Within DFT-r2SCAN, KCu3WS4 in P2_1 is found to have a mean atomic volume of 23.4 Å³ per atom.
Within r²SCAN+D4, GeH2TeO6 in P1 is found to have a mean atomic volume of 10.3 Å³ per atom.
ZnHfTa2O8 in P2 was studied in DFT-HSE06, where its mean atomic volume equals 11.6 Å³ per atom.
ZrIr2Zn in P4/mmm was studied in HSEsol, where its mean atomic volume equals 15.1 Å³ per atom.
Hf2Se3 in Fddd was studied in DFT-r2SCAN, where its mean atomic volume equals 22.5 Å³ per atom.
Within DFT-r2SCAN, Tb5ZrN6 in C2/m is found to have a mean atomic volume of 14.3 Å³ per atom.
Within DFT-r2SCAN, Ba2Sc10Mg6Zr14SiC19 in P-3m1 is found to have a mean atomic volume of 17.2 Å³ per atom.
KSnCl3 in P2_12_12_1 was studied in r²SCAN+rVV10, where its mean atomic volume equals 28.4 Å³ per atom.
BiInS3 in Pm was studied in r²SCAN+rVV10, where its mean atomic volume equals 25.3 Å³ per atom.
Within DFT-r2SCAN, CaZr2C2O in P4/nmm is found to have a mean atomic volume of 13.3 Å³ per atom.
Within DFT-r2SCAN, Li3CuHgZnSnSiS8 in P1 is found to have a mean atomic volume of 20.6 Å³ per atom.
YInAs in P4/nmm was studied in DFT-r2SCAN, where its mean atomic volume equals 24.6 Å³ per atom.
Within r²SCAN+U, Ni4Al4O4(AsO3)(AsO4)3 in P1 is found to have a mean atomic volume of 10.7 Å³ per atom.
K2Sn2O3 in P4_2/nnm was studied in DFT-r2SCAN, where its mean atomic volume equals 21.3 Å³ per atom. Measurements on K2Sn2O3 (R-3m) find a volume of 21.28 Å³/atom (diffraction).
Bi2CuO4 in P4/ncc was studied in DFT-r2SCAN, where its mean atomic volume equals 15.1 Å³ per atom. In the lab, it shows a volume of 15.04 Å³/atom (diffraction).
ScMgPd2 in Fm-3m was studied in DFT-r2SCAN, where its mean atomic volume equals 16.9 Å³ per atom.